Simulation summary

Compound	Symmetry	Case	experimental value	Theory	Remark	Result
La4Sb3	I-43d	substitutional In impurity at the Sb site (In(Sb)), 1 in 12	-	LDA	-	DOS within ~0.4 eV of E_F 0.842 states/eV per atom
TiPdSi2	Pmn21	-	-	PBEsol	-	a 3.910 angstrom; lattice constant b 5.723 angstrom; lattice parameter c 5.042 angstrom; theoretical density 6.194 g/cc; mean distance to the closest neighbouring atom 2.529 angstrom; minimum distance between any two atoms 2.508 angstrom
β-MnO2	P42/mnm	(100) surface, 6.7 Å film	-	PBEsol	not the ground state	DOS within ~0.2 eV of E_F 0.378 states/eV per atom; spin polarization P close to the Fermi level 87.64 %; largest on-site spin moment 2.894 μ_B
AgAlS2	P3m1	substitutional Sc impurity at the Al site (Sc(Al)), 1 in 9	-	SevenNet-0 (machine-learned potential)	-	substitutional energy -2.13 eV
PdSeS	Pca21	-	-	PET-OMAD-S (machine-learned potential)	without LO-TO splitting	highest optical phonon frequency at Γ 369 1/cm
GaInAsSb	R3m	(11-20)-oriented surface, 6.6 Å film	-	PBE	-	VBM depth below vacuum 4.78 eV
Janus SnSSe	-	two-dimensional (2D) nanosheet, 1 layer	-	PBE+D3(BJ)	-	cleaving energy 0.34 J/m²
NaGe3P3	Pmc21	neutral P vacancy (site 3 of 3), 28-atom cell	undoped NaGe3P3 (Pmc21): band gap = 2.06 eV (powder, diffuse reflectance)	HSE06@PBE	doubtful: the cell, or its vacuum, may be too small for this result	theoretical widest DOS gap near the Fermi level E_F 0.920 eV; theoretical occupied-unoccupied gap 0.479 eV; largest on-site spin moment 0.075 μ_B
HfZrN2O	Cm	neutral Hf vacancy (V(Hf)) (site 1 of 3), 30-atom cell	-	HSE06@PBE	doubtful	theoretical widest DOS gap near the Fermi level E_F 1.520 eV
Th2Zn	I4/mcm	-	-	PBEsol	-	DOS within ~0.4 eV of E_F 1.111 states/eV per atom; Hill-averaged shear modulus G_H 31.92 GPa; isotropic Young's modulus in the Voigt–Reuss–Hill (VRH) scheme 84.01 GPa; c11 107.8 GPa; c12 58.18 GPa; c13 61.86 GPa
PbO	-	Al substituting for Pb in a sheet, 25% Al	-	WC	doubtful	electron affinity χ 2.15 eV
A-Gd2O3	-	-	Gd2O3 (Ia-3): volume = 15.70 Å³/atom (diffraction)	MACE-MPA-0+D3(BJ) (machine-learned potential)	-	volume 14.1 Å3/atom